Calculated properties

Formula	Space group	System	Theory	Remark	Result	experiment
4Ha-NbSe2	-	two-dimensional crystal, number of layers: 3	optB88-vdW	-	electron work function 5.8 eV	NbSe2 (P63/mmc): work function 5.9 eV
Ca2Cu3O6Sr	P2/m, no. 10	substitutional nitrogen on the oxygen site (site 1 of 2), sublattice concentration 1/12	PBE+D3	-	N(E) within ~0.4 eV of E_F 0.315 states/eV per atom	-
SnGeSeTe	Pm	sheet, 3 layers	rev-vdW-DF2	-	computed direct gap E_g,dir 0.395 eV	-
(110) AlCoNiRu surface	F-43m, no. 216	4.1 Å thick film	GGA-PBEsol	-	N(E) within ~0.2 eV of E_F 1.345 states/eV per atom; spin polarization ratio near the Fermi energy -26.56 %; maximum local spin moment 1.526 Bohr magnetons	-
BaH3NO6Sr	P-6, no. 174	-	GGA-PBE	-	mean high-frequency relative permittivity 2.824	-
(11-20) CoOPtSe surface	R3m, no. 160	7.9 Å thick film	revPBE	doubtful: it includes the strain energy of another functional's geometry	surface energy γ 0.4 J/m2	-
HfS4Se2Zr2	Cm, no. 8	-	PET-OMat-S+D3(BJ) (machine-learned potential)	-	ΔH_f -1.6 eV per atom	-
(110) chalcopyrite GeMgP2 surface	-	4.1 Å thick film	CHGNet 0.3.0 (machine-learned potential)	-	surface energy γ 0.5 J/m2	-
(11-20) Al3As2P surface	P3m1, no. 156	4.0 Å thick film	HSEsol	-	computed direct gap E_g,dir 2.962 eV	-
FLi	Fm-3m, no. 225	-	GGA-PBE	-	mean high-frequency relative permittivity 2.050; directionally averaged long-wavelength refractive index 1.432; birefringence (n_e − n_o) 0.000	electronic permittivity 1.9 (from n squared), refractive index 1.394
(100) ordered Ga0.6Al0.4Sb surface	I-4m2, no. 119	4.4 Å thick film	PBE+D3(BJ)	-	electron affinity χ 3.7 eV	-
(100) AlB2N3 surface	Imm2, no. 44	8.2 Å thick film	LAK	-	electron affinity χ 3.0 eV	-
hcp Ni	P63/mmc	(0001) surface, 14.3 Å film	ADP (force field)	-	surface energy γ 1.9 J/m2	Ni (Fm-3m): mean surface energy 2.3 J/m²
(11-20) BrCrLiP surface	P3m1, no. 156	7.0 Å thick film	GGA-PBE	-	IP 4.6 eV	-
NbTa5	P2/m, no. 10	-	GGA-PBEsol	-	volume per atom 18 Å^3/atom	-
ZrTa2	I4/mmm	(100) surface, 6.7 Å film	GGA-PBEsol	-	electron work function 3.7 eV	-
AuBr2IRb	P-1, no. 2	-	GGA-PBEsol	-	ρ 5.440 g/cm3; mean nearest-neighbor separation 2.705 Å; unit cell dimension a 7.364 Å; length of lattice vector b 7.640 Å; unit cell dimension c 8.145 Å; mean nearest-neighbor distance d_NN(I) 2.691 Å	-
InLa6Mg	P1, no. 1	-	r²SCAN	-	N(E) within ~0.4 eV of E_F 1.197 states/eV per atom	-
B3Nb2V	I4/mmm, no. 139	-	PET-OMat-S (machine-learned potential)	-	Voigt–Reuss–Hill shear modulus 127.0 GPa; E_VRH 322.0 GPa; highest phonon frequency at q = 0 for the cell used in the calculation 681.2 cm⁻¹	-
O4SiTi	Cmmm, no. 65	-	MACE-MPA-0+D3(BJ) (machine-learned potential)	-	ΔH_f -3.0 eV per atom	-
(010) ordered NiGe0.5Si0.5 surface	Pmc21, no. 26	11.2 Å thick film	BLYP	doubtful: it includes the strain energy of another functional's geometry	surface energy γ 1.5 J/m2	-
(110) LiPd2Sn surface	Fm-3m, no. 225	8.9 Å thick film	r²SCAN+rVV10	-	electron work function 4.3 eV	-
AlAg	P4/mmm	neutral Ag-on-Al antisite (next to 12 Al), 24-atom cell, Ag-rich	r²SCAN	doubtful	formation energy 0.3 eV	-
S8Sn3Zr	C2/m, no. 12	-	LDA	doubtful: it includes the strain energy of another functional's geometry	ΔH_f -0.8 eV per atom	-
(11-20) BiNaSeTe surface	R3m, no. 160	8.7 Å thick film	PW91	-	electron affinity χ 3.6 eV	-
(001) rock-salt NZr surface	Fm-3m, no. 225	9.1 Å thick film	rev-vdW-DF2	-	electron work function 2.6 eV	NZr (Fm-3m): work function 3.9 eV
Re2SiGe	P21	-	SevenNet-0 (machine-learned potential)	-	ΔH_f -0.1 eV per atom	-
CGe5Si6	Pmm2, no. 25	substitutional indium on the silicon site (site 2 of 4), sublattice concentration 1/12	GGA-PBE	-	unit cell dimension a 3.863 Å; length of lattice vector b 11.49 Å; unit cell dimension c 5.483 Å; average nearest-neighbor distance at the 4-coordinate dopant site 2.539 Å; ΔV_atom/V_atom 2.788 %	-
Ti2SnO6	C222	-	GGA-PBE	-	highest phonon frequency at q = 0 for the cell used in the calculation 936.7 cm⁻¹	-
GeSb2Se4	-	neutral selenium vacancy (site 3 of 4) in a sheet, 28-atom supercell, elemental reference states	rev-vdW-DF2	doubtful	formation energy 1.7 eV	-
CoTi	-	slab model of the (110) surface, thickness: approx. 12 Å	GGA-PBEsol	-	electron work function 4.2 eV	-
(100) GeNiPdSi surface	Pmn21, no. 31	3.4 Å thick film	GGA-PBE	-	mean nearest-neighbor separation 2.274 Å; height difference between the highest and lowest nuclei in the film 2.231 Å; shortest nearest-neighbor distance 2.194 Å	-